First-principles data

compound  symmetry  case  theory  result  experimental value
zinc blende Sn0.5Ge0.5  -  -  LDA  unit cell dimension a 6.057 Å  -
trigonal ordered HgSe0.75Te0.25  P3m1  -  r2SCAN  unit cell dimension a 4.441 Å; cell length c 14.54 Å  -
orthorhombic NbTaZr2N4  Pmm2  substitutional antimony on the niobium site, 1 in 4  r2SCAN  unit cell dimension a 3.093 Å; b-axis lattice constant 5.574 Å; cell length c 5.352 Å; mean dopant-site bond length (CN = 6) 2.371 Å; atomic volume change ΔΩ/Ω0 2.056 %  -
libethenite (HCu2PO5)  -  -  PBE  unit cell dimension a 8.138 Å; b-axis lattice constant 8.557 Å; cell length c 5.995 Å  a = 8.055, b = 8.375, c = 5.882 Å (180 K, diffraction, on the paper's own axes)
orthorhombic Mn2CaO4  Fddd  -  PBE  unit cell dimension a 6.860 Å; b-axis lattice constant 9.099 Å; cell length c 10.90 Å  -
tetragonal InSc2AlN4  I4/mmm  substitutional sulfur on the nitrogen site (next to 1 Al, 1 In and 4 Sc), 1 in 16  PBEsol  unit cell dimension a 4.482 Å; cell length c 8.978 Å; mean dopant-site bond length (CN = 6) 2.406 Å; atomic volume change ΔΩ/Ω0 3.694 %  -
monoclinic MoW2GeSi5  Cm  -  r2SCAN  unit cell dimension a 7.870 Å; b-axis lattice constant 4.565 Å; cell length c 7.898 Å; mass per unit volume 9.133 g/cm³; mean nearest-neighbor separation 2.587 Å; interaxial angle β in the conventional cell 119.9 deg  -
IrO2  P42/mnm  H substituting for O, 1 in 16  r2SCAN  unit cell dimension a 4.507 Å; cell length c 3.151 Å; mean dopant-site bond length (CN = 3) 1.915 Å; atomic volume change ΔΩ/Ω0 -0.896 %  -
InGaO3  P63/mmc  N substituting for O (3-fold site), 1 in 18  PBE  unit cell dimension a 3.368 Å; cell length c 12.30 Å; mean dopant-site bond length (CN = 3) 1.957 Å; atomic volume change ΔΩ/Ω0 0.598 %  -
Bi2Te3-type In2Te3  R-3m  substitutional bismuth on the tellurium site (6-fold site), 16.7% Bi  PBE+D3(BJ)  unit cell dimension a 4.267 Å; cell length c 28.65 Å; mean dopant-site bond length (CN = 6) 3.187 Å; atomic volume change ΔΩ/Ω0 0.463 %  -
Mg2Zn  C2/m  -  PBEsol  unit cell dimension a 10.31 Å; b-axis lattice constant 3.120 Å; cell length c 7.783 Å; mass per unit volume 3.279 g/cm³; mean nearest-neighbor separation 2.777 Å; interaxial angle β in the conventional cell 112.8 deg  -
hexagonal SnNbS2  P6_3/mmc  -  PBEsol  unit cell dimension a 3.297 Å; cell length c 17.32 Å  a = 3.324, c = 17.37 Å (hexagonal, Sn-intercalated NbS2)
monoclinic Zn2Mg2SiGeS8  C2/m  substitutional aluminum on the zinc site, 1 in 4  r2SCAN  unit cell dimension a 12.54 Å; b-axis lattice constant 7.238 Å; cell length c 7.210 Å; mean dopant-site bond length (CN = 6) 2.430 Å; atomic volume change ΔΩ/Ω0 -0.219 %  -
trigonal Sn2TiS6  P-3m1  substitutional antimony on the tin site, 1 in 8  r2SCAN+D3(BJ)  unit cell dimension a 3.585 Å; cell length c 17.62 Å; mean dopant-site bond length (CN = 6) 2.590 Å; atomic volume change ΔΩ/Ω0 0.214 %  -
hexagonal VMoS4  P-6m2  substitutional antimony on the vanadium site, 1 in 4  PBE+D3(BJ)  unit cell dimension a 3.207 Å; cell length c 11.82 Å; mean dopant-site bond length (CN = 6) 2.537 Å; atomic volume change ΔΩ/Ω0 4.193 %  -
rhombohedral GeSb2Te4  R-3m  -  PBEsol  unit cell dimension a 4.243 Å; cell length c 38.87 Å  a = 4.25, c = 41 Å (trigonal)
Al2SiO5  Cmcm  -  PBEsol  unit cell dimension a 3.550 Å; b-axis lattice constant 9.214 Å; cell length c 9.099 Å  -
Hf2CoCuGe2  R3m  -  PBEsol  unit cell dimension a 4.118 Å; cell length c 20.17 Å; mass per unit volume 10.51 g/cm³; mean nearest-neighbor separation 2.477 Å; shortest interatomic distance 2.414 Å  -
trigonal WTaS2Se2  P3m1  substitutional antimony on the selenium site (next to 3 W), 1 in 8  r2SCAN+rVV10  unit cell dimension a 3.332 Å; cell length c 12.75 Å; mean dopant-site bond length (CN = 3) 2.761 Å; atomic volume change ΔΩ/Ω0 1.584 %  -
hexagonal HfSeTe  P-6m2  -  rev-vdW-DF2  unit cell dimension a 3.746 Å; cell length c 13.52 Å  -
HfNi2Si2  I4/mmm  under -1.6% of biaxial strain in the (001) plane  PBE  unit cell dimension a 3.692 Å; cell length c 9.853 Å  -
tetragonal ordered Na0.5K0.5Cl  P4/mmm  -  r2SCAN  unit cell dimension a 4.248 Å; cell length c 6.005 Å  -
tetragonal AlTlF4  I4/mcm  substitutional oxygen on the fluorine site (1-fold site), 1 in 16  PBEsol  unit cell dimension a 5.058 Å; cell length c 12.69 Å; mean distance between the dopant and the closest atom 1.863 Å; atomic volume change ΔΩ/Ω0 0.296 %  -
B27 TiSi  -  substitutional magnesium on the titanium site, 25% Mg  LDA  unit cell dimension a 6.732 Å; b-axis lattice constant 3.568 Å; cell length c 4.969 Å; mean dopant-site bond length (CN = 7) 2.679 Å; atomic volume change ΔΩ/Ω0 4.955 %  -
MgLiSn  F-43m  -  PBEsol  unit cell dimension a 6.349 Å; mass per unit volume 3.892 g/cm³; mean nearest-neighbor separation 2.749 Å; shortest interatomic distance 2.749 Å  -
Mg3ZnO4  Cm  Al substituting for Mg (site 1 of 3), under -1.5% of biaxial strain in the (11-20) plane, 16.7% Al  PBEsol  unit cell dimension a 5.602 Å; b-axis lattice constant 3.326 Å; cell length c 10.03 Å; mean dopant-site bond length (CN = 4) 1.827 Å; atomic volume change ΔΩ/Ω0 -0.174 %  -
MgCdCl4  -  sheet  PBEsol  unit cell dimension a 6.417 Å; b-axis lattice constant 7.444 Å; out-of-plane distance between the outermost atoms 2.848 Å  -
hexagonal RuMo  P-6m2  -  PBE  unit cell dimension a 2.771 Å; cell length c 4.446 Å  -
trigonal MoTiC  P3m1  -  PBEsol  unit cell dimension a 2.985 Å; cell length c 4.774 Å  -
ScBiAl2O6  R3  -  r2SCAN  unit cell dimension a 5.229 Å; cell length c 13.19 Å  -
orthorhombic Sn2GeSiO8  Cmm2  -  PBE  unit cell dimension a 6.485 Å; b-axis lattice constant 6.501 Å; cell length c 6.060 Å  -
MoSTe  -  nanosheet  PBE  unit cell dimension a 3.362 Å; out-of-plane distance between the outermost atoms 3.375 Å  -